crystal & space group & system & theory & remark & result & experiment \\
\hline
Pd$_3$Ni$_4$ & R$\bar{3}$m & FM spin arrangement & PBE & - & net magnetization 0.49 μB per atom & - \\
InSbSe3 & - & sheet & r2SCAN & - & harmonic average of the effective mass of holes over crystal directions 0.395 m_0 & - \\
CaAl2HfO6 & Imm2 & - & WC & - & conduction-band effective mass 1.09 m_0 & - \\
Sr$_2$ZrTiO$_6$ & Pmm2 & - & PBE & - & formation energy from the elements -3.18 eV per atom & - \\
actinium nitride (AcN) & P6$_3$mc & - & PBEsol & - & lowest ω$_{opt}$(Γ) (< 0 if imaginary) 60.22 cm^-1 & - \\
aluminum antimonide (AlSb) & F$\bar{4}$3m & P = 4.5 GPa & PBEsol & without LO-TO splitting & highest phonon wavenumber at q = 0 (without LO–TO splitting) 338 cm^-1 & AlSb (F-43m) at ambient pressure: highest zone-centre phonon 319 cm⁻¹ (infrared reststrahlen reflectivity) \\
TiSnS$_4$ & P3m1 & uniaxial strain ε = -2.25% along [11$\bar{2}$0] & PBE+D3(BJ) & - & V/N 20.4 A^3/atom & - \\
Y$_2$TaNbO$_8$ & C2 & - & MACE-MPA-0 (machine-learned potential) & - & V/N 12.8 A^3/atom & - \\
Ga3P2As & I-4m2 & on the lattice of In3P2As & r2SCAN & - & B$_0$ 21 GPa & - \\
B1 niobium carbide & - & (001) biaxial strain, ε = +1.6% & PBEsol & - & volumetric mass density 7.711 g/cc; mean distance to the closest neighbouring atom 2.213 angstrom; minimum first-shell distance around Nb 2.213 angstrom; maximum first-shell bond length around niobium 2.260 angstrom; strain component in the direction normal to (001) -0.518 % & unstrained NbC (B1 (rock salt), Fm-3m): density 7.78 g/cm³ \\
rock-salt PbSe & Fm-3m & -3% uniaxial strain along [111] & GW (G₀W₀@PBE) & - & theoretical electronic band gap 0.31 eV & unstrained PbSe (Fm-3m): band gap 0.28 eV (300 K, direct) \\
ordered Ga$_{1.5}$Al$_{0.5}$O$_3$ & R3 & - & MACE-MPA-0 (machine-learned potential) & - & V/N 9.6 A^3/atom & - \\
dhcp Al & P63/mmc & started as P63/mmc & PBE & - & V/N 16.4 A^3/atom & Al (Fm-3m): volume 16.41 Å³/atom (diffraction) \\
Sn$_2$SiC$_2$ & R3m & - & LDA & - & formation energy from the elements 1.09 eV per atom & - \\
Mg4SeTe3 & P3m1 & +1% biaxial strain in the (0001) plane, other dimensions held & PBE & - & mean distance to the closest neighbouring atom 2.744 angstrom; minimum first-shell distance around Se 2.599 angstrom; maximum first-shell bond length around selenium 2.715 angstrom & - \\
MgZnO2 & R3m & +2.4% biaxial strain in the (0001) plane & LDA & - & V/N 11.9 A^3/atom & - \\